DFT results

DFT (r2SCAN) gives orthorhombic Gd1 Ni4 Si1 (space group Cmmm) a mean atomic volume of 13.4 A^3/atom.

DFT (r2SCAN) gives MgCo (space group Fd-3m) a mean atomic volume of 15.2 A^3/atom. In experiments on it, the volume is 15.57 Å³/atom (diffraction).

DFT (r2SCAN) gives trigonal Al1 H6 Li1 Rb2 (space group P-3m1) a mean atomic volume of 14.6 A^3/atom.

DFT (r2SCAN) predicts that beta-Ag2Te (space group P21/c) has a mean atomic volume of 23.1 A^3/atom. In experiments on Ag2Te (P21/c), the volume is 22.61 Å³/atom (diffraction).

r2SCAN+U gives triclinic Cu7 O19 V6 (space group P-1) a mean atomic volume of 10.7 A^3/atom.

DFT (r2SCAN) predicts that tetragonal Ge1 In2 Te1 (space group I-42d) has a mean atomic volume of 32.7 A^3/atom.

DFT (r2SCAN) predicts that tetragonal Al3 Ti1 (space group I4/mmm) has a mean atomic volume of 15.6 A^3/atom.

r2SCAN+rVV10 predicts that ScSbTe (space group Pnma) has a mean atomic volume of 25.2 A^3/atom.

r2SCAN+rVV10 gives monoclinic Al1 Br1 S4 Sb2 (space group C2/m) a mean atomic volume of 23.0 A^3/atom.

DFT (r2SCAN) predicts that orthorhombic Co6 Mn5 Si1 (space group Immm) has a mean atomic volume of 11.3 A^3/atom.

DFT (r2SCAN) gives monoclinic Ga4 O8 Sn1 (space group C2/m) a mean atomic volume of 11.6 A^3/atom.

DFT (r2SCAN) predicts that cubic Pd3 S4 Y1 (space group Pm-3n) has a mean atomic volume of 18.6 A^3/atom.

r2SCAN+rVV10 gives CdAl4Sb4S (space group I-4) a mean atomic volume of 27.8 A^3/atom.

DFT (r2SCAN) predicts that LaMn6Ge6 (space group P6/mmm) has a mean atomic volume of 15.2 A^3/atom.

r2SCAN+U+rVV10 predicts that orthorhombic Ba2 Cu2 O5 (space group Pna21) has a mean atomic volume of 16.2 A^3/atom.

r2SCAN+rVV10 gives nepheline (K0.25Na0.75AlSiO4) a mean atomic volume of 12.6 A^3/atom. Experiment gives K0.25Na0.75AlSiO4 (P63) a volume of 13.02 Å³/atom (diffraction).